{"compound": "InAuSeTe", "space_group": "No. 156", "system": "at 6 gigapascals", "method": "PBE+D3", "atomic volume [Å3/atom]": 28}
{"compound": "CrCuBaYO₅", "space_group": "No. 99", "method": "DFT (PBE)", "total magnetic moment per atom [μ_B/atom]": 0.3}
{"compound": "CsCl-type CuTi", "expt.": "CuTi (P4/mmm): volume 14.08 Å³/atom (diffraction)", "method": "r2SCAN meta-GGA", "atomic volume [Å3/atom]": 14}
{"compound": "ordered CrP₀.₅As₀.₅", "space_group": "No. 187", "system": "at 4.5 gigapascals", "method": "DFT (PBE)", "near-Fermi-level density of states (DOS, window half-width ≈ 0.2 eV) [states/eV per atom]": 0.702, "spin polarization ratio near the Fermi energy [%]": 19.26, "largest local spin magnetic moment μ_spin [Bohr magnetons]": 2.062}
{"compound": "ordered PbS₀.₈Se₀.₂", "space_group": "No. 12", "system": "+3% equibiaxial strain in (001)", "method": "SevenNet-l3i5 (machine-learned potential)", "atomic volume [Å3/atom]": 29}
{"compound": "ordered In₂S₂.₅Se₀.₅", "space_group": "No. 5", "method": "PET-OMAD-S (machine-learned potential)", "modulus of rigidity (Hill average) [GPa]": 23.32, "polycrystalline Young's modulus (Hill) [GPa]": 63.35, "Poisson's ratio (Voigt–Reuss–Hill average)": 0.358, "longitudinal sound speed in the polycrystalline material [km/s]": 4.528, "polycrystalline transverse sound velocity [km/s]": 2.129, "θD from elastic constants [K]": 252.6}
{"compound": "Bi₂Sr₂Se₅", "space_group": "No. 164", "method": "rev-vdW-DF2", "c13 [GPa]": 25.74, "c33 [GPa]": 50.99, "c44 [GPa]": 29.41, "Poisson's ratio (Voigt–Reuss–Hill average)": 0.245}
{"compound": "ordered Ta₀.₅Nb₀.₅Al₂", "space_group": "No. 3", "method": "DFT (PBEsol)", "mean distance between the Al site and its first-shell neighbors [Å]": 2.977}
{"compound": "Rh2CoPtAl4", "space_group": "Cmmm", "method": "MACE-MPA-0 (machine-learned potential)", "E_f [eV/atom]": -0.9}
{"compound": "NaGe5", "space_group": "P-421m", "system": "+2% uniaxial strain along [110]", "method": "r2SCAN meta-GGA", "cell parameter a [Å]": 5.670, "c-axis lattice parameter [Å]": 7.820, "calculated density [g/cm3]": 5.101, "average nearest-neighbor distance [Å]": 2.551, "d_min(Na–first shell) [Å]": 2.759, "longest Na–neighbour distance in the first coordination sphere [Å]": 3.275}
{"compound": "Sr2SnTiO6", "space_group": "Fm-3m", "method": "DFT (PBEsol)", "structural energy difference relative to the P4/mmm form [meV per atom]": -11.75}
{"compound": "manganese aluminum", "space_group": "No. 221", "method": "vdW-DF-cx", "total magnetic moment per atom [μ_B/atom]": 0.9}
{"compound": "vacancy-ordered double perovskite rubidium hexachlorotellurate", "expt.": "highest zone-centre phonon 300 cm⁻¹ (powder, Raman)", "method": "DFT (PBE)", "remark": "without LO-TO splitting", "highest-frequency Γ mode without LO–TO splitting [cm⁻¹]": 277}
{"compound": "VTi₃O₆", "space_group": "No. 6", "method": "DFT (PBE)", "near-Fermi-level density of states (DOS, window half-width ≈ 0.2 eV) [states/eV per atom]": 0.412, "spin polarization ratio near the Fermi energy [%]": 2.15, "largest local spin magnetic moment μ_spin [Bohr magnetons]": 0.349}
{"compound": "VNb₂N₃", "space_group": "No. 187", "system": "+2.4% equibiaxial strain in (0001)", "method": "optB88-vdW", "near-Fermi-level density of states (DOS, window half-width ≈ 0.4 eV) [states/eV per atom]": 0.247}
{"compound": "RuSr₂O₂S₂", "space_group": "No. 44", "system": "ε_[001] = +1.5%, uniaxial", "method": "r2SCAN meta-GGA", "theoretical electronic band gap [eV]": 0.0}
{"compound": "CsCl-type AgLi", "space_group": "No. 221", "expt.": "volume 15.90 Å³/atom (diffraction)", "method": "DFT (PBEsol)", "atomic volume [Å3/atom]": 15}
{"compound": "trinickel tetrasulfide", "space_group": "No. 227", "system": "+3% uniaxial deformation along [111], cell otherwise fixed", "method": "optB88-vdW", "near-Fermi-level density of states (DOS, window half-width ≈ 0.4 eV) [states/eV per atom]": 0.633}
{"compound": "CdZnO2", "space_group": "R3m", "system": "+0.5% biaxial strain in the (11-20) plane", "method": "SevenNet-l3i5+D3(BJ) (machine-learned potential)", "E_strain [meV per atom]": 0.357, "avg. in-plane stress (+ = tension) [GPa]": 0.804}
{"compound": "HfGeSi2O8", "space_group": "Imm2", "system": "at 5 GPa", "method": "DFT (PBEsol)", "atomic volume [Å3/atom]": 9}
{"compound": "SnSSe", "system": "ultrathin sheet", "method": "DFT (PBEsol)", "IP [eV]": 6.2}
{"compound": "NiIn2", "space_group": "I4/mmm", "method": "DFT (PBE)", "atomic volume [Å3/atom]": 20}
{"compound": "Ni₃PdGe₂Si₂", "space_group": "No. 6", "system": "+0.75% equibiaxial strain in (010)", "method": "MACE-MPA-0 (machine-learned potential)", "E_strain [meV per atom]": 0.548, "avg. in-plane stress (+ = tension) [GPa]": 0.870}
{"compound": "IrNi₅MoW", "space_group": "No. 38", "method": "PET-OMat-S (machine-learned potential)", "frequency of the lowest Γ-point optical mode (negative values denote imaginary frequencies) [cm⁻¹]": 101.1}
{"compound": "titanium dioxide", "space_group": "No. 225", "system": "constrained to the ZrO₂ lattice", "expt.": "unstrained TiO2 (anatase, I41/amd): hole mass 0.8 m_e (298 K)", "method": "DFT (PBE)", "orientationally averaged effective hole mass (harmonic average) [m_0]": 0.571}
{"compound": "VZnF₅", "space_group": "No. 15", "method": "r2SCAN meta-GGA", "total magnetic moment per atom [μ_B/atom]": 0.3}
{"compound": "AgCuNiSn", "space_group": "F-43m", "system": "+1.5% biaxial strain in the (001) plane, other dimensions held", "method": "DFT (PBE)", "near-Fermi-level density of states (DOS, window half-width ≈ 0.2 eV) [states/eV per atom]": 0.434, "avg. Fermi velocity vF [10⁵ m/s]": 7.728, "E_strain [meV per atom]": 3.635}
{"compound": "Pb₃GeO₄", "space_group": "No. 8", "method": "DFT-LDA", "remark": "doubtful: it includes the strain energy of another functional's geometry", "E_f [eV/atom]": -1.3}
{"compound": "HfZr3Cr2N6", "space_group": "P-3m1", "method": "DFT (PBE)", "atomic volume [Å3/atom]": 11}
{"compound": "Ni₃Fe₂Mn", "space_group": "No. 10", "system": "+1% equibiaxial strain in (001)", "method": "DFT (PBE)", "cell parameter a [Å]": 4.385, "lattice parameter b [Å]": 2.617, "c-axis lattice parameter [Å]": 6.167, "calculated density [g/cm3]": 8.047, "average nearest-neighbor distance [Å]": 2.489, "d_min(Fe–first shell) [Å]": 2.435}
{"compound": "BaSiCO", "space_group": "P3m1", "method": "SCAN", "remark": "doubtful: it includes the strain energy of another functional's geometry", "E_f [eV/atom]": -1.0}
{"compound": "BiK₂SbF₁₂", "space_group": "No. 65", "system": "ε_[100] = -1.5%, uniaxial", "method": "PET-OMAD-S (machine-learned potential)", "E_strain [meV per atom]": 0.231, "uniaxial tensile stress (negative in compression) [GPa]": -0.270}